Computed values

1. PbZnSiS<sub>4</sub> (R3m, rhombohedral), at 3 GPa: PBE+D3(BJ) lattice constant a 3.485 angstrom, c 40.90 angstrom, calculated density 4.968 g cm⁻³, mean NN distance 2.395 angstrom, shortest center-to-vertex distance in the Pb coordination polyhedron 2.612 angstrom, longest Pb–neighbour distance in the first coordination sphere 2.612 angstrom
2. ZrMnAuIn (P4mm, tetragonal): DFT-LDA D(E) averaged from about 0.2 eV below to about 0.2 eV above E<sub>F</sub> 0.911 states/eV per atom, mean Fermi speed 2.876 10⁵ m/s, near-E<sub>F</sub> spin polarization -42.48 %, maximum site-projected spin moment 2.894 Bohr magnetons
3. HfZrCN (P4/mmm, tetragonal): DFT (PBEsol) D(E) averaged from about 0.2 eV below to about 0.2 eV above E<sub>F</sub> 0.234 states/eV per atom, mean Fermi speed 8.521 10⁵ m/s, modulus of rigidity (Hill average) 193.6 GPa, VRH-averaged elastic modulus E 465.7 GPa, elastic stiffness constant C<sub>11</sub> 508.5 GPa, elastic stiffness constant C<sub>12</sub> 166.2 GPa
4. niobium oxytrichloride (NbOCl<sub>3</sub>) (P-42<sub>1</sub>m, tetragonal), +1.2% uniaxial strain along [100]: rev-vdW-DF2 calculated electronic band gap 2.73 eV
5. Hf3NbN4 (C2/m), -2.4% biaxial strain in the (010) plane: DFT (PBE) calculated electronic band gap 0.00 eV
6. RuIrCo<sub>2</sub> (C2/m, monoclinic): DFT (PBE) shortest center-to-vertex distance in the Co coordination polyhedron 2.578 angstrom, longest Co–neighbour distance in the first coordination sphere 2.674 angstrom
7. ScInGa2O6 (P-3m1): SevenNet-l3i5+D3(BJ) (machine-learned potential) (remark: without LO-TO splitting) highest Γ-point phonon frequency 644 cm⁻¹
8. Sc3AlN (Pm-3m): DFT (PBEsol) Poisson's ratio (Hill) 0.188, polycrystalline longitudinal elastic wave velocity v<sub>l</sub> 8.284 km s⁻¹, speed of sound (shear waves, polycrystal) 5.134 km s⁻¹, Debye temperature from elastic wave velocities 658.6 K
9. Si2CGe (P3m1), at 12 GPa: DFT-LDA calculated density 4.557 g cm⁻³, mean NN distance 2.048 angstrom, shortest center-to-vertex distance in the C coordination polyhedron 1.815 angstrom, longest C–neighbour distance in the first coordination sphere 1.865 angstrom, volumetric strain -13.64 %
10. cubic rubidium calcium bromide: r2SCAN meta-GGA heat of formation -2.30 eV atom⁻¹
11. NiFe (C2/m), +1.5% biaxial strain in the (001) plane: DFT (PBEsol) magnetic moment per atom 1.60 μB/atom [lab value: unstrained Fe0.5Ni0.5 (alloy, Fm-3m): saturation moment per atom 1.69 μB (experimental value quoted from Swartzendruber et al.)]
12. AuCu<sub>2</sub>Ti (F-43m, cubic): DFT (PBE) heat of formation -0.16 eV atom⁻¹